When SrYFe2O5 (space group P4/mmm) is calculated with hybrid DFT (HSE06) (remark: doubtful: it includes the strain energy of another functional's geometry), the formation energy is -2.5 eV/atom.
When La2Hf2O5Se2 (space group I4/mmm) (+1.5% biaxial strain in the (001) plane) is calculated with DFT (PBEsol), the m_e* is 0.60 m_0.
We ran PBEsol+DMFT on C14 TiCr2 (space group P63/mmc) (-1% biaxial strain in the (0001) plane) and found that its largest screened d-shell local moment in the paramagnetic phase is 0.156 Bohr magnetons, its largest equal-time local magnetic moment of any d shell is 1.991 Bohr magnetons and its ratio of the quasiparticle effective mass to the band mass is 1.240.
We ran DFT (PBEsol) on wurtzite-kesterite Ag2ZnSiS4 (at 1.5 GPa) and found that its m_e* is 0.20 m_0.
We ran DFT (PBEsol) on chalcopyrite CuBSe2 (space group I-42d) and found that its m_e* is 0.42 m_0.
When Cu3Ga (space group Fm-3m) (on the lattice of Co3Ga) is calculated with DFT (r2SCAN), the C44 is 130.0 GPa and the ν_VRH is 0.398.
When PdNiIn2Bi (space group P3m1) is calculated with PET-OMat-S (machine-learned potential), the formation energy is -0.2 eV/atom.
We ran DFT (PBEsol) on CaGaPb (space group P63/mmc) and found that its atomic volume is 26 Å^3/atom.
We ran HSE12 on MnFe3PtNi (space group Pmm2) (at 7.5 GPa) and found that its calculated energy band gap is 0.0 eV.
We ran PET-OMat-S (machine-learned potential) on WCoCu (space group I4mm) (remark: without LO-TO splitting) and found that its highest-frequency Γ mode without LO–TO splitting is 252 cm^-1.
We ran DFT (r2SCAN) on tetragonal GdNbO4 (+2.4% biaxial strain in the (001) plane) and found that its maximum local spin moment is 6.752 Bohr magnetons.
When Nb3W2 (space group C2/m) is calculated with DFT (r2SCAN) (remark: doubtful: two programs disagree under PBEsol), the density is 12.63 g/cm^3.
We ran TM on TlCuF3 (space group Pm-3m) and found that its DOS near E_F (about ±0.2 eV) is 0.208 states/eV per atom, its near-E_F spin polarization is -98.35 % and its maximum local spin moment is 0.752 Bohr magnetons.
We ran PET-MAD-S 1.6 (machine-learned potential) on HgZnSe2 (space group Cm) (-1.5% uniaxial strain along [11-20]) and found that its strain energy per atom is 0.916 meV atom⁻¹ and its σ (uniaxial, tension positive) is -0.748 GPa.
We ran DFT (PBEsol) on Ti4CN3 (space group Cmmm) and found that its calculated energy band gap is 0.0 eV.
When ordered W0.25Mo0.75Se2 (space group P-6m2) is calculated with DFT (LDA), the formation energy is -0.7 eV/atom.
We ran DFT (r2SCAN) on Nb3MoCu2Al6 (space group P3m1) (+1.5% shear strain between [11-20] and [0001]) and found that its average nearest-neighbor distance is 2.585 Å, its shortest Mo–neighbor distance in the first coordination shell is 2.817 Å and its longest center-to-vertex distance in the Mo coordination polyhedron is 3.153 Å.
We ran HSE06+BSE on C2H18CdN2O12S2 (space group P-1) (+1.6% biaxial strain in the (001) plane) and found that its exciton binding energy (lowest direct state) is 1.435 eV, its optical gap (lowest bright exciton) is 5.438 eV and its index of refraction at 589 nm (excitons included) is 1.603.
We ran DFT (PBEsol) on HfFe2B2 (space group I4/mmm) (-0.75% biaxial strain in the (001) plane) and found that its cell length a is 3.345 Å, its lattice parameter c is 8.938 Å, its density is 10.36 g/cm^3, its average nearest-neighbor distance is 2.100 Å, its shortest Hf–neighbor distance in the first coordination shell is 2.541 Å and its longest center-to-vertex distance in the Hf coordination polyhedron is 2.791 Å.
We ran BEEF-vdW on Co2Ir2NiAg (space group Amm2) and found that its DOS near E_F (about ±0.2 eV) is 1.341 states/eV per atom, its near-E_F spin polarization is -20.91 % and its maximum local spin moment is 1.658 Bohr magnetons.
When Ba6Mo2N6O (space group R-3) is calculated with PET-OMat-S (machine-learned potential), the wavenumber of the lowest-lying optical phonon at the Brillouin zone centre (negative if imaginary) is 53.22 cm^-1.
We ran rev-vdW-DF2 on SiH8 (space group I-4m2) and found that its atomic volume is 12 Å^3/atom.
Experiment gives CdTe (F-43m) a volume of 34.01 Å³/atom (diffraction). When CdTe (space group Pnma) is calculated with DFT (LDA), the atomic volume is 31 Å^3/atom.
When Ti4NiAl5 (space group P4/mmm) is calculated with DFT (PBEsol), the DOS near E_F (about ±0.2 eV) is 0.730 states/eV per atom, the polycrystalline shear modulus in the Voigt-Reuss-Hill approximation is 74.64 GPa, the Hill-averaged Young's modulus is 187.3 GPa, the C11 is 211.2 GPa, the C12 is 70.78 GPa and the C13 is 101.3 GPa.